DFT results

Q: What does r2SCAN give for the neutral N<sub>i</sub> defect in ordered Mg<sub>0.5</sub>Zn<sub>0.5</sub>Pd (space group #139) (32-atom cell)?
A: The largest shift of a host atom is 0.394 Å.

Q: What does MS-PBEl give for the Nb<sub>Zr</sub> defect (13-fold site) in Zr-Ag-Zn compound Zr<sub>3</sub>AgZn<sub>2</sub> (space group #123) (1 in 12) (remark: doubtful: it includes the strain energy of another functional's geometry)?
A: The substitution energy is 0.80 eV.

Q: What does r2SCAN give for strontium magnesium hydride (SrMgH<sub>4</sub>) (space group #36)?
A: The lattice constant a is 3.956 Å, the lattice constant b is 13.52 Å and the lattice constant c is 5.563 Å.
In experiments on it, a = 3.966, b = 13.685, c = 5.575 Å (295 K, neutron powder diffraction, on the paper's own axes).

Q: What does rMS-RPBEl give for the Nb<sub>Mo</sub> defect in cesium vanadium molybdenum oxide (CsVMo<sub>2</sub>O<sub>8</sub>) (space group #147) (1 in 6)?
A: The net spin moment of the cell is 5 μB and the largest spin moment on one atom is 1.488 μB.

Task: estimate the HSE06 result for the (001) surface of Fe5Co6Si (space group Immm) (17.7 Å film).
Answer: work function 4.74 eV

Q: What does r2SCAN give for a slab cut parallel to the (10-11) plane of magnesium lanthanum arsenide (Mg<sub>2</sub>LaAs<sub>2</sub>) (about 10 Å thick (on the ordered crystal's own axes), with P for the outermost As)?
A: The work function is 4.33 eV.

Q: What does PBEsol give for the (100) surface plane of palladium tin germanide (Pd<sub>7</sub>SnGe<sub>2</sub>) (space group #139) (6.0 Å film)?
A: The density of states within about 0.2 eV of the Fermi level is 0.350 states/eV per atom.

Q: What does r2SCAN-L give for silver aluminum gallium telluride (Ag<sub>4</sub>Al<sub>3</sub>GaTe<sub>8</sub>) (space group #1) (remark: doubtful: it includes the strain energy of another functional's geometry)?
A: The energy of mixing from AgGaTe2 and AgAlTe2 in the P21/c structure is 0.598 meV/atom.